* Zr2OsAl3 (P63/mmc): r²SCAN B0 156 GPa
* calcium rhodium niobium oxide Ca2RhNbO6 (P2_1/c): r2SCANh V/N 11.6 Å³/atom
* cesium rubidium platinum telluride Cs3RbPtTe (Pmc2_1): HSE calculated band gap Eg 2.39 eV
* lithium copper titanium telluride LiCu3TiTe4 (P-43m): r²SCAN calculated band gap Eg 1.19 eV [experiment: band gap 1.34 eV (powder, diffuse reflectance)]
* wolframite-type scandium tantalate, H in an interstitial position (H_i): r²SCAN E_bind (single H interstitial) -1.95 eV, relaxation volume of one H interstitial 4.7 Å3, difference in total cell magnetic moment (with minus without one interstitial H atom) 1 Bohr magnetons
* Ga2TeSe (Pmma): HSE06+D3 V/N 26.1 Å³/atom
* lithium actinium silver oxide LiAc2AgO4 (P4/mmm), (210) facet: r²SCAN γ_surf 0.79 J/m^2
* NaCoNiAl3Si (P4/nmm): r²SCAN heat of formation -0.37 eV/atom
* Zr3SnO8 (P-43m), (211) surface: r²SCAN γ_surf 1.39 J/m^2
* barium lanthanum zinc telluride BaLa2ZnTe5 (I4/mcm): HSE calculated band gap Eg 0.75 eV
* ordered GeTe0.5Se0.5(001) (P2_1/m): r2SCAN+rVV10 γ_surf 0.22 J/m^2
* lithium zinc aluminum antimonide LiZnAlSb2 (P-4m2), H in an interstitial position (H_i): the study of a defect (r2SCAN, against HSE06's band edges) ΔEf of the defect at midgap under optimal growth conditions for its formation 1.45 eV
* bcc chromium(411): r²SCAN γ_surf 2.75 J/m^2 [experiment: Cr (Im-3m): mean surface energy 2.3 J/m² (solid-vapor, at the melting point)]
* potassium molybdenum nitride KMo3N4 (P-3m1): r²SCAN V/N 11.1 Å³/atom
* cobalt indium gallium oxide CoInGaO4 (P2/m): HSE calculated direct gap Eg^dir 2.12 eV, density 6.25 g/cc, formation energy with respect to competing phases 0 meV per atom
* Na2RhN (Immm): r²SCAN heat of formation -0.15 eV/atom
* SmSe2S (Cmcm): r2SCAN+rVV10 (remark: 4f moments left out) net magnetic moment μ 0.00 μB/atom
* Pb6BiCuTi16O40 (P1): r2SCANh heat of formation -2.79 eV/atom
* Hf8O15F2 (P-1): r²SCAN elongation of the Wulff shape 1.03, equilibrium crystal shape (ECS) flatness 1.55, largest {hkl} Wulff area fraction 29 %, Wulff-averaged surface energy 1.16 J/m^2, ΔEf (5 nm particle) -3.698 eV/atom, particle sphericity from the Wulff construction 0.85
* Ag4PbMg13In2Te20 (I-4): r2SCAN+rVV10 density 4.63 g/cc, cohesive energy 3.10 eV/atom
* rubidium strontium antimonide RbSrSb (P4/nmm): r2SCAN+rVV10 calculated band gap Eg 1.67 eV
* lithium niobium oxide Li5Nb8O16 (P-3m1): GGA-PBEsol shear modulus μ 57 GPa, E 143 GPa
* Sc-Zr-Fe-Al compound ScZrFe3Al (P6_3mc): r²SCAN net magnetic moment μ 0.00 μB/atom
* MnZn5In11AlSn6Sb24 (P1): r²SCAN maximum magnetic moment on an individual atom 4.29 Bohr magnetons, saturation magnetization 0.00 T, energy change from FM to the most stable non-FM ordering -3 meV per magnetic atom
* CuZn6Be6InS14 (R3): r2SCANh calculated band gap Eg 2.77 eV
* LaAl(CN2)3 (R3c): r²SCAN density 3.04 g/cc, formation energy with respect to competing phases 81 meV per atom, cohesive energy 6.05 eV/atom
* yttrium protactinium arsenide YPaAs2 (P4/nmm): r²SCAN B0 97 GPa
* BaAg2SiSe4 (I-42m): r²SCAN V/N 26.3 Å³/atom
* lithium zinc aluminum selenide Li16Zn8Al16Se39 (P1), (1-11) facet: r2SCAN+rVV10 (remark: may be polar) γ_surf 0.71 J/m^2
* indium rhenium nitride InRe3N6 (P-62m): r²SCAN shear modulus μ 74 GPa, E 197 GPa
* ZnInSbTe (Pmn2_1): r2SCAN+rVV10 heat of formation -0.33 eV/atom
* Ho-Tm-Ir-Al compound Ho5Tm3Ir2Al2 (F-43m): r²SCAN B0 75 GPa